DFT results

crystal, symmetry, case, experiment, functional, remark, result
WS2, -, "sheet, -1% biaxial strain in its plane", -, Stillinger-Weber (force field), -, lowest zone-centre optic mode frequency (negative when imaginary) 277.4 cm-1
PbCdSeTe, R3m, -, -, PET-MAD-S 1.6 (machine-learned potential), without LO-TO splitting, maximum zone-center phonon frequency (no LO-TO splitting) 135 cm-1
tetragonal barium disilicide, I4/mmm, -, -, rSCAN, doubtful: it includes the strain energy of another functional's geometry, E − E(Pnma) 350.4 meV per atom
fluorite-type CoSi2, Fm-3m, +1% uniaxial strain along [111], unstrained CoSi2 (Fm-3m): volume 12.87 Å³/atom (diffraction), DFT (PBE), -, volume per atom 12.9 Å³/atom
trigonal SnSSe, P-3m1, -, -, PBE+D3(BJ), without LO-TO splitting, maximum zone-center phonon frequency (no LO-TO splitting) 322 cm-1
orthorhombic Hg5S2Se2Te, Imm2, -, -, DFT-LDA, -, volume per atom 27.8 Å³/atom
trigonal Hf2Si4CGe5, P3m1, -, -, r2SCAN meta-GGA, -, heat of formation 0.36 eV per atom
monoclinic WVSe4, P21/c, spins alternating (001) planes, -, RPBE, -, density of states within about 0.4 eV of the Fermi energy 0.646 states/eV per atom; largest atomic spin magnetic moment 0.997 μ_B
wurtzite AlN, P63mc, -4.5% uniaxial strain along [11-20], -, revPBE+D3, -, hole effective mass (harmonic mean over directions) 0.803 m0
orthorhombic MgAg2CoF7, Ima2, -, -, r2SCAN meta-GGA, -, largest atomic spin magnetic moment 3.170 μ_B
Mo2S3Se, -, "isolated sheet, -1.5% uniaxial strain along a shortest lattice vector", -, DFT (PBE), -, calculated bandgap 1.66 eV
Bi4S3Te3, -, isolated sheet, -, DFT (PBEsol), -, cell length a 4.156 Å; unit-cell parameter b 7.123 Å; avg. NN distance rNN 2.840 Å; thickness excluding van der Waals radii 7.780 Å